{"compound": "GaNSr", "space_group": "P4/nmm, no. 129", "method": "mBEEF", "density of states within about 0.2 eV of the Fermi level [states/eV per atom]": 0.167}
{"compound": "D019 Ni3Sn", "system": "(0001) biaxial strain, ε = +0.8%", "method": "optB88-vdW", "density of states within about 0.2 eV of the Fermi level [states/eV per atom]": 0.634, "energy relative to the unstrained cell [meV/atom]": 1.430, "mean in-plane stress, positive in tension [GPa]": 2.169}
{"compound": "AgCu3Ni", "space_group": "Imm2, no. 44", "system": "(001) biaxial strain, ε = +1.5%", "method": "AM05", "density of states within about 0.2 eV of the Fermi level [states/eV per atom]": 0.437}
{"compound": "ordered Hf0.5Zr1.5CN", "space_group": "Pmmm, no. 47", "system": "with the lattice vectors of HfTi3C2N2", "method": "optB86b-vdW", "density of states within about 0.2 eV of the Fermi level [states/eV per atom]": 0.228}
{"compound": "NiPt", "space_group": "Pm-3m, no. 221", "system": "with the lattice vectors of NiAl", "method": "DFT-LDA", "density of states within about 0.2 eV of the Fermi level [states/eV per atom]": 1.481, "mean Fermi velocity [10⁵ m/s]": 3.217, "largest spin moment on one atom [μB]": 0.000, "lab value": "unstrained Ni0.5Pt0.5 (alloy, Fm-3m): ordered moment 0.28 μB (for Ni, magnetic diffuse neutron scattering)"}
{"compound": "HfPt2Au", "space_group": "I4/mmm", "system": "+0.5% biaxial strain in the (001) plane", "method": "GGA-PBEsol", "density of states within about 0.2 eV of the Fermi level [states/eV per atom]": 0.287, "mean Fermi velocity [10⁵ m/s]": 6.842, "energy relative to the unstrained cell [meV/atom]": 0.677, "mean in-plane stress, positive in tension [GPa]": 1.398}
{"compound": "La2NSn", "space_group": "R-3m, no. 166", "method": "r²SCAN", "density of states within about 0.2 eV of the Fermi level [states/eV per atom]": 0.373, "mean Fermi velocity [10⁵ m/s]": 4.974, "Drude plasma energy (mean over directions) [eV]": 3.246, "Drude plasma energy (in the basal plane) [eV]": 3.768, "resistivity times mean free path, ρλ (mean over directions) [10⁻¹⁶ Ω m²]": 25.56, "resistivity times mean free path, ρλ (in the basal plane) [10⁻¹⁶ Ω m²]": 19.25}
{"compound": "TaTi3C2", "space_group": "Pm", "system": "on the lattice of HfTi3C2", "method": "GGA-PBEsol", "density of states within about 0.2 eV of the Fermi level [states/eV per atom]": 0.735, "Drude plasma energy (mean over directions) [eV]": 3.877, "resistivity times mean free path, ρλ (mean over directions) [10⁻¹⁶ Ω m²]": 11.05}